Calculated properties

KIrTeSe (C2/m) | optB88-vdW (remark: doubtful: it includes the strain energy of another functional's geometry) | E_form -0.52 eV per atom
ordered Pb₂Sn₀.₅Ge₀.₅Br₆ (C2/m) | LDA (remark: doubtful: it includes the strain energy of another functional's geometry) | E_form -1.17 eV per atom
ScZrRuAg (P4mm) | r2SCAN | E_form -0.44 eV per atom
Ni₂BiS (Pmma), 2D sheet, 1 layer | vdW-DF2 (remark: doubtful: it includes the strain energy of another functional's geometry) | E_form -0.04 eV per atom
Mn₃CrGa₂ (Amm2) | r2SCAN (remark: doubtful: a missing or small moment may come from starting with too little spin, or none) | E_form 0.17 eV per atom
LaAu₆ (C2/c) | OFR2 (remark: doubtful: it includes the strain energy of another functional's geometry) | E_form -0.47 eV per atom
KTaO3 (Pm-3m) | LDA | E_form -3.18 eV per atom [observed: formation enthalpy -1408 kJ/mol, or -2.919 eV/atom (perovskite, powder, calorimetry)]
Ir₅RhPt₂Al₈ (Fmmm) | HSE06 | E_form -1.15 eV per atom
ordered CaCd₀.₂₅Hg₀.₇₅Ge (I-42m) | SG4 | E_form -0.46 eV per atom
Y₆In₃O₂ (I4/mmm) | MACE-MPA-0 (machine-learned potential) | E_form -1.36 eV per atom
Pt4Ag2SeS5 (Cm) | HSE06 | E_form -0.45 eV per atom
SbS₂ (C2/m) | r2SCAN+D3(BJ) | E_form -0.34 eV per atom